formula, symmetry, system, theory, volume [Å³ per atom], measured
tetragonal RbCd2AsSe, I-4m2, -, PBEsol, 32.9, -
FeAl, Pm-3m, +1% biaxial strain in the (001) plane, CHGNet 0.3.0 (machine-learned potential), 11.9, unstrained FeAl (Pm-3m): volume = 12.32 Å³/atom (diffraction)
hexagonal BP, P6_3/mmc, -, LDA, 15.4, BP (F-43m): volume = 11.68 Å³/atom (diffraction)
tetragonal TiMoN2, P4/mmm, -, revTPSS, 9.8, -
monoclinic Ga3AlNAs3, Cm, -, PBE, 20.2, -
rhombohedral Ge4Si3, R3m, under biaxial strain of -3.6% in the (0001) plane, Tersoff (force field), 20.3, -
monoclinic Nb2AsP, Cm, -, PET-MAD-S 1.6 (machine-learned potential), 16.8, -
monoclinic GeSiO4, P2_1, under biaxial strain of +0.75% in the (001) plane, PBE, 15.7, -
hexagonal InAlO3, P6_3/mmc, P = 3 GPa, LDA, 10.5, -
baddeleyite TiO2, -, under biaxial strain of +1.6% in the (001) plane, PBE, 10.2, unstrained TiO2 (P21/c): volume = 8.68 Å³/atom (diffraction)
trigonal MgZn3O4, P3m1, under uniaxial strain of -2% in the [0001] direction, PET-MAD-S 1.6 (machine-learned potential), 11.7, -
NiCu, Pm-3m, -, PET-OMat-S (machine-learned potential), 11.2, -